hexagonal TaNb$_{5}$N$_{6}$ (space group P$\bar{6}$m2, no. 187), at 20 GPa | PBE | unit-cell parameter a: 2.926 Å | c-axis lattice parameter: 16.41 Å | crystal density: 9.954 g/cm³ | mean nearest-neighbour (NN) spacing: 2.172 Å | smallest first-neighbour distance of niobium: 2.170 Å | d$_{max}$ from Nb to its first coordination shell: 2.181 Å
monoclinic ordered Sc$_{0.8}$Al$_{0.2}$N (space group C2/m, no. 12), +3% biaxial strain in the (010) plane, other dimensions held | PBE | electron effective mass: 0.29 m0
monoclinic GeSiN$_{2}$O (space group P2$_{1}$, no. 4), +2% uniaxial strain along [010], other dimensions held | HSE06@PBE | computed band gap: 5.08 eV
orthorhombic hafnium silicate (space group Cmmm, no. 65), at 5 GPa | PBEsol | directionally averaged hole effective mass (harmonic mean): 1.599 m0
rhombohedral IGZO (space group R3m, no. 160) | SCAN | computed direct gap E$_{g}$,dir: 1.632 eV; vs experimental value: InGaZnO4 (R-3m): band gap = 3.27 eV (powder, optical gap)
tetragonal Pd$_{3}$Ni$_{3}$Zn$_{2}$N$_{2}$ (space group P4mm, no. 99) | MACE-MPA-0 (machine-learned potential) | incompressibility: 171 GPa
cubic potassium tantalate (space group Pm$\bar{3}$m, no. 221), -3% uniaxial strain along [111] | rVV10 (remark: doubtful: the result may have an error that comes from the set-up or the analysis) | electron effective mass: 0.41 m0; vs experimental value: unstrained KTaO3 (perovskite, Pm-3m): electron mass = 0.8 m_e (density-of-states, Seebeck coefficient)
monoclinic ordered Ta$_{0.5}$Nb$_{0.5}$O$_{2}$ (space group P2$_{1}$/c, no. 14), -0.5% biaxial strain in the (010) plane | r2SCAN | d$_{max}$ from O to its first coordination shell: 2.097 Å | strain perpendicular to the (010) plane: 0.605 %
trigonal CoNi$_{2}$ (space group P$\bar{3}$m1, no. 164), +2.25% shear strain between [1-100] and [0001] | r2SCAN+rVV10 | net magnetic moment μ: 1.07 Bohr magnetons per atom
trigonal Na$_{3}$Cl$_{2}$I (space group P$\bar{3}$m1, no. 164), +0.8% biaxial strain in the (0001) plane | PBE | unit-cell parameter a: 4.260 Å | c-axis lattice parameter: 10.28 Å | crystal density: 2.741 g/cm³ | mean nearest-neighbour (NN) spacing: 2.960 Å | smallest first-neighbour distance of sodium: 2.917 Å | d$_{max}$ from Na to its first coordination shell: 3.173 Å
tetragonal ordered Ge$_{0.25}$Si$_{0.75}$ (space group P$\bar{4}$m2, no. 115) | HSE06@PBE | computed direct gap E$_{g}$,dir: 1.161 eV
tetragonal Ag$_{9}$InSnSb (space group P4mm, no. 99) | SevenNet-l3i5 (machine-learned potential) (remark: without LO-TO splitting) | ω$_{max}$(Γ): 126 cm-1
Si3C2Ge (space group Imm2), -1% biaxial strain in the (001) plane | PBE (remark: doubtful) | energy relative to the unstrained structure: 2.021 meV per atom
Hf4S5Te3 (space group Pm), +3% uniaxial strain along [010] | rev-vdW-DF2 | DOS near E$_{F}$ (about ±0.4 eV): 0.109 states/eV per atom
tetragonal ordered Mg$_{0.5}$Cd$_{0.5}$S (space group P4/mmm, no. 123) | PBE | E$_{form}$: -0.96 eV per atom
monoclinic ordered Hf$_{0.5}$Zr$_{0.5}$O$_{2}$ (space group P2$_{1}$, no. 4) | PET-MAD-S 1.6+D3(BJ) (machine-learned potential) | cell volume per atom: 11.6 Å^3/atom
tetragonal KLiSe (space group P4/nmm, no. 129), -0.8% uniaxial strain along [100] | GW (G0W0 from PBE) | computed band gap: 4.25 eV
Hf5Al2C3 (space group R-3m), -2.4% uniaxial strain along [11-20] | PBE | cell volume per atom: 15.7 Å^3/atom
tetragonal Ba$_{2}$ZrPbO$_{6}$ (space group P4/mmm, no. 123), +1.2% biaxial strain in the (001) plane | rSCAN (remark: doubtful) | directionally averaged hole effective mass (harmonic mean): 0.872 m0
tetragonal SnSi$_{2}$GeO$_{8}$ (space group P$\bar{4}$m2, no. 115) | SevenNet-0 (machine-learned potential) | cell volume per atom: 20.9 Å^3/atom
cubic AgNi$_{2}$Al (space group F$\bar{4}$3m, no. 216), at 12 GPa | optB88-vdW | cell volume per atom: 12.3 Å^3/atom
ordered ZrSe$_{1.5}$Te$_{0.5}$, nanosheet, on the lattice of Mo2Se3Te | PBEsol | computed band gap: 0.00 eV
tetragonal YCd$_{4}$PO$_{4}$ (space group P4/mmm, no. 123), +1.6% biaxial strain in the (001) plane | rev-vdW-DF2 | computed band gap: 0.00 eV
Sc2ZrO5 (space group Cmc21) | rigid-ion Morse (force field) | minimum optical phonon frequency ω$_{min}$ at the Γ point (imaginary modes negative): 116.3 cm-1
tetragonal ordered Sn$_{0.75}$Si$_{0.25}$ (space group P$\bar{4}$m2, no. 115), -4.5% biaxial strain in the (100) plane, other dimensions held | PBE | mean nearest-neighbour (NN) spacing: 2.631 Å | smallest first-neighbour distance of tin: 2.582 Å | d$_{max}$ from Sn to its first coordination shell: 2.759 Å
pyrochlore lutetium titanate, at 8 GPa | vdW-DF2 (remark: doubtful) | directionally averaged hole effective mass (harmonic mean): 1.179 m0
monoclinic Sn$_{4}$S$_{5}$SeTe$_{2}$ (space group Cm, no. 8), +1.5% biaxial strain in the (010) plane | PBEsol | d$_{max}$ from Se to its first coordination shell: 2.732 Å | strain perpendicular to the (010) plane: -0.743 %
tetragonal copper silver selenide (space group P4/nmm, no. 129), +1.5% uniaxial strain along [110] | vdW-DF-C09 (remark: doubtful) | DOS near E$_{F}$ (about ±0.2 eV): 0.083 states/eV per atom
monoclinic HgMnS$_{2}$ (space group Cm, no. 8) | PBE (remark: doubtful) | directionally averaged hole effective mass (harmonic mean): 1.227 m0
Al3PAsSb (space group P3m1), +0.75% shear strain between [0001] and [11-20] | r2SCAN | minimum optical phonon frequency ω$_{min}$ at the Γ point (imaginary modes negative): 58.85 cm-1
rhombohedral Li$_{2}$TaNbO$_{6}$ (space group R3, no. 146) | AM05 | electron effective mass: 1.22 m0
orthorhombic Rb$_{2}$VF$_{5}$ (space group Cmcm, no. 63) | PBE+U | cell volume per atom: 19.4 Å^3/atom